Computed values

With DFT-HSE06, we obtain for NaBeSb (P4/nmm, no. 129) a calculated energy gap of 1.02 eV.

With DFT-HSE06, we obtain for B6NP5 (Pmm2, no. 25) (under biaxial strain of +3% in the (001) plane) a calculated energy gap of 1.59 eV.

Calculations on CsNaOsO4 (I-4) (+1% uniaxial strain along [001]) with DFT-r2SCAN yield a calculated energy gap of 1.35 eV.

Calculations on C12H12N2Te2 (P-1, no. 2) (+2.4% axial strain along [001] at fixed cross-section) with DD-RSH-CAM yield a calculated energy gap of 3.19 eV.

With AM05, we obtain for VTi2Si2C5 (P3m1, no. 156) (lattice fixed to that of NbTi2Si2C5) a calculated energy gap of 0.00 eV.

Calculations on ilmenite-type CuVO3 (R-3) (+3% uniaxial strain along [0001]) with DFT-PBEsol yield a calculated energy gap of 0.65 eV.

With PBEsol+DMFT, we obtain for LaY2Co4Ga2 (C2/m, no. 12) (+0.75% uniaxial deformation along [001]) a calculated energy gap of 0.00 eV.

With HSE06+D3(BJ), we obtain for NbW3S2Se6 (P-6m2) a calculated energy gap of 0.00 eV.

Calculations on UCo4Sn (F-43m) with DFT-HSE06 yield a calculated energy gap of 0.00 eV.

Calculations on Li2HgGeS2Se2 (Fmm2, no. 42) (under biaxial strain of -1% in the (001) plane) with GW (G₀W₀@HSE06) yield a calculated energy gap of 2.77 eV.

Calculations on Ni2Mo (P63/mmc) with DFT-PBEsol yield a calculated energy gap of 0.00 eV.

Calculations on AuVF6 (R-3) with DFT (LDA) yield a calculated energy gap of 0.54 eV.

With HSE06@PBE, we obtain for Sr2Sn (Pnma, no. 62) a calculated energy gap of 0.63 eV.

Calculations on a two-dimensional crystal of SnInBiTe4 (uniaxial ε = +1% along the shortest lattice translation) with HSEsol yield a calculated energy gap of 0.68 eV.

With r²SCAN+D3(BJ), we obtain for C2H8N4O3 (P21/c, no. 14) (under 1 GPa pressure) a calculated energy gap of 5.79 eV.

With DFT (LDA), we obtain for Pt3Ni5 (R3m, no. 160) (nonmagnetic calculation) a calculated energy gap of 0.00 eV.

With DFT-r2SCAN, we obtain for Cr8Al (I4/mmm) (+0.5% uniaxial strain along [001]) a calculated energy gap of 0.00 eV.

With DFT-HSE06, we obtain for SnC2N2Se2 (P-1, no. 2) (under 3 GPa pressure) a calculated energy gap of 2.75 eV.

With DFT (LDA), we obtain for LaHfBiO6 (P312, no. 149) a calculated energy gap of 1.89 eV.

With HSE06+D3(BJ), we obtain for Pd3TaTeSe7 (Pm, no. 6) (-2.4% uniaxial deformation along [001]) a calculated energy gap of 0.00 eV.

Calculations on MgSc2GeO6 (R3, no. 146) (lattice fixed to that of MgSc2HfO6) with DFT-HSE06 yield a calculated energy gap of 5.51 eV.

Calculations on Cd2Sn5S7 (R3m, no. 160) with AK13 yield a calculated energy gap of 0.18 eV.

Calculations on CeNi (Cmcm, no. 63) with HSEsol+SOC yield a calculated energy gap of 0.00 eV. Experimentally, it has a band gap of 0 eV (a metal, no gap).

With MS-B86bl, we obtain for MnCo2Pb (Fm-3m, no. 225) a calculated energy gap of 0.00 eV.

Calculations on stannite Cu2ZnGeSe4 (I-42m) with DFT-HSE06 yield a calculated energy gap of 0.88 eV. Experimentally, Cu2ZnGeSe4 (phase not stated) has a band gap of 1.63 eV (direct).

With WC, we obtain for CaMgCu2Sb2 (P-3m1, no. 164) a calculated energy gap of 0.00 eV.

With rev-vdW-DF2, we obtain for CdInN (P4/nmm, no. 129) a calculated energy gap of 0.00 eV.

Calculations on ScPdGa (P-62m) with DFT-HSE06 yield a calculated energy gap of 0.00 eV.

Calculations on In2AlN2As (P3m1, no. 156) (under biaxial strain of -2% in the (0001) plane) with DFT-HSE06 yield a calculated energy gap of 0.00 eV.

With DFT (LDA), we obtain for Ba3ScO (Pm-3m) a calculated energy gap of 0.00 eV.

Calculations on Sr2Cu3O5 (Cmmm) (-1.6% uniaxial strain along [100]) with DFT-r2SCAN yield a calculated energy gap of 0.00 eV.

Calculations on PbAs (C2/m, no. 12) with vdW-DF-cx yield a calculated energy gap of 0.00 eV.